With r2SCAN, we obtain for Pt substituting for Ni in WNi3 (Pm-3n) (8.33% Pt) a lattice constant a of 4.597 Å, a mean distance from the doped site to its 14 nearest neighbours of 2.712 Å and a change in volume per atom of 3.149 %. With r2SCAN+D3(BJ), we obtain for demicheleite-(Cl) (bismuth sulfide chloride) a lattice constant a of 7.809 Å, a lattice constant b of 3.989 Å and a lattice constant c of 9.921 Å. Measurements on it find a = 7.75, b = 3.994, c = 9.976 Å (powder X-ray diffraction, on the paper's own axes). Calculations on P_Sb in SrCu₂SnSb₂ (P3̄m1, No. 164) (1 out of 8) with r2SCAN yield a lattice constant a of 4.415 Å, a lattice constant c of 8.619 Å, a mean distance from the doped site to its 3 nearest neighbours of 2.305 Å and a change in volume per atom of -2.306 %. Calculations on Al_Fe in Fe₂Pd₅ (P1̄, No. 2) (1 out of 8) with r2SCAN yield a lattice constant a of 4.638 Å, a lattice constant b of 6.560 Å, a lattice constant c of 7.111 Å, a mean distance from the doped site to its 12 nearest neighbours of 2.720 Å and a change in volume per atom of 0.154 %. Calculations on Sn substituting for Bi in BiCrS3 (P-1) (1 in 6) with r2SCAN+rVV10 yield a lattice constant a of 3.669 Å, a lattice constant b of 6.613 Å, a lattice constant c of 8.921 Å, a mean distance from the doped site to its 3 nearest neighbours of 2.549 Å and a change in volume per atom of -1.203 %. Calculations on Nb_Si in CuSiO₃ (copper metasilicate) (Pmma, No. 51) (1 out of 8) with r2SCAN+rVV10 (remark: not the ground state) yield a lattice constant a of 8.268 Å, a lattice constant b of 2.884 Å, a lattice constant c of 4.766 Å, a mean distance from the doped site to its 4 nearest neighbours of 1.861 Å and a change in volume per atom of 1.468 %. Calculations on Ta_Hf (9-fold site) in Hf₃CuGa₃ (C2/m, No. 12) (8.33% Ta-doped) with r2SCAN yield a lattice constant a of 9.979 Å, a lattice constant b of 3.932 Å, a lattice constant c of 13.01 Å, a mean distance from the doped site to its 9 nearest neighbours of 2.830 Å and a change in volume per atom of -0.981 %. With r2SCAN, we obtain for Ga_Ir in Cr₃Ir (Pm3̄n, No. 223) (1 out of 8) a lattice constant a of 4.606 Å, a mean distance from the doped site to its 12 nearest neighbours of 2.555 Å and a change in volume per atom of -0.348 %. With r2SCAN+D3(BJ), we obtain for Be_Se (site 2 of 2) in epsilon-indium monoselenide (P6̄m2, No. 187) (1 out of 16) a lattice constant a of 4.024 Å, a lattice constant c of 16.69 Å, a mean distance from the doped site to its 3 nearest neighbours of 2.484 Å and a change in volume per atom of -1.057 %. Calculations on NaLiBe₂P₂ (P3̄m1, No. 164) with r2SCAN yield a lattice constant a of 3.650 Å and a lattice constant c of 8.070 Å. With PBEsol, we obtain for Te_P (6-fold site) in In₂PSb (P1̄, No. 2) (1 out of 9) a lattice constant a of 4.051 Å, a lattice constant b of 7.653 Å, a lattice constant c of 10.44 Å, a mean distance from the doped site to its 6 nearest neighbours of 3.033 Å and a change in volume per atom of 1.455 %. Calculations on B_N in Cr₃PtN (Pm3̄m, No. 221) (1 out of 8) with PBEsol yield a lattice constant a of 3.798 Å and a mean distance from the doped site to its 6 nearest neighbours of 1.940 Å. Calculations on Ni_Pt in MgTiIrPt (I4̄m2, No. 119) (1 out of 8) with r2SCAN yield a lattice constant a of 4.165 Å, a lattice constant c of 6.870 Å, a mean distance from the doped site to its 12 nearest neighbours of 2.750 Å and a change in volume per atom of -0.747 %. Calculations on Mg₂Sc₃Hf (P4/mmm, No. 123) with r2SCAN yield a lattice constant a of 3.253 Å and a lattice constant c of 13.27 Å. Calculations on half-Heusler VCoGe with PBEsol yield a lattice constant a of 5.446 Å, a density of 7.503 g/cm³, a mean distance to the nearest neighbour of 2.358 Å and a mean distance from Ge to its 4 nearest neighbours of 2.358 Å. With r2SCAN+rVV10, we obtain for PdSe₂ (palladium diselenide) (P2₁/c, No. 14) a lattice constant a of 4.176 Å, a lattice constant b of 5.723 Å, a lattice constant c of 5.881 Å and a β of the conventional cell of 110.7 °.